* strontium calcium fluoride (SrCaF4) [R-3m]: r2SCAN meta-GGA calculated band gap 7.59 eV
* Al6As5Sb [P-4m2]: B3PW91 calculated band gap 2.20 eV
* Ag2HgSnS3Se [Cm]: PBE0-1/3 calculated band gap 2.00 eV
* La-Ir-Zn compound LaIr3Zn2 [P6/mmm]: LDA (VWN) calculated band gap 0.00 eV
* Cd2HgSeTe2 [P3m1]: HSE12 calculated band gap 0.95 eV
* NaAg2BiBr3Cl3 [P1]: HSE06 hybrid DFT calculated band gap 3.69 eV
* PdNiGe [P4/nmm], -1.5% biaxial strain in the (110) plane: HSE06 hybrid DFT calculated band gap 0.00 eV
* calcium magnesium antimonide (CaMg5Sb4) [P-3m1]: WC calculated band gap 0.35 eV
* C4F12P2 [P-1]: HSE06+D3(BJ) calculated band gap 5.23 eV
* Al4PAsSb2 [P-4m2]: DFT (PBEsol) calculated band gap 0.59 eV
* Cd5S3Te2 [C2]: DD-r2SCANH+SOC calculated band gap 1.89 eV [expt.: CdS0.6Te0.4 (alloy): optical gap = 1.54 eV (film, direct allowed transition, Tauc plot)]
* cesium calcium cadmium antimonide (Cs2CaCdSb2) [P-4m2]: AM05 calculated band gap 0.69 eV
* barium strontium zinc oxide (BaSrZn2O4) [Pmn2_1]: DFT-LDA calculated band gap 2.40 eV
* lanthanum scandium oxide (LaScO3) [P6_3/mmc]: r2SCAN meta-GGA calculated band gap 3.73 eV [expt.: LaScO3 (Pnma): band gap = 6.0 eV (onset of optical conductivity)]
* Ta-W compound TaW4 [R-3m]: HSE06 hybrid DFT calculated band gap 0.00 eV
* magnesium cadmium zinc oxide (Mg2CdZnO4) [P4mm], biaxial ε∥ = -4.5%, (001) plane: r2SCAN meta-GGA calculated band gap 0.78 eV
* ZrSn3S7Se [R3m]: HSE06 hybrid DFT calculated band gap 1.43 eV
* Al2B2AsP3 [Pm]: HSE06 hybrid DFT calculated band gap 1.34 eV
* NiAs-type TiAs: vdW-DF3-opt1 calculated band gap 0.00 eV
* Ga3AlPAs3 [Pmm2], (001) in-plane biaxial strain of +1.5%, no out-of-plane cell relaxation: DFT (PBEsol) calculated band gap 0.81 eV
* Mg3Zn2SeTe4 [R3m]: HISS+SOC calculated band gap 1.68 eV
* Bi2SeO6 [Ccce]: evGW@r2SCAN calculated band gap 3.89 eV
* palladium silver oxide (PdAgO2) [P6_3/mmc]: r2SCAN+rVV10 calculated band gap 0.00 eV
* SrAlGaPo4 [I222]: DSH+SOC calculated band gap 0.42 eV
* indium gallium telluride (InGaTe2) [I4/mcm]: BEEF-vdW (remark: doubtful: the gap is so narrow that the bands may be crossed or inverted) calculated band gap 0.12 eV
* In6As5N [P31m], +1% biaxial strain in the (10-10) plane: DFT (PBEsol) calculated band gap 0.00 eV
* C2ClNO [P-1]: DD-RSH-CAM calculated band gap 7.86 eV
* ZrSe2S6 [C2/m]: HSE06+D3(BJ) calculated band gap 1.28 eV
* Al4N3P [Cm], strained +1.5% in shear between [010] and [100]: GAM calculated band gap 0.83 eV
* magnesium vanadium oxide (Mg2V3O8) [P6_3mc], fixed Mg2Mo3O8 cell: HISS (remark: doubtful: the cells may differ in a second way, such as a distortion that only some of them made, so their differences needn't come from the stated change) calculated band gap 3.63 eV
* Cs2Rb2Mg3CdP4 [Fmm2]: DD-r2SCANH calculated band gap 2.37 eV
* monoclinic AgCNS: HSE06 hybrid DFT calculated band gap 3.52 eV [expt.: AgCNS (C2/c): band gap = 3.4 eV (powder, nanostructure, diffuse reflectance)]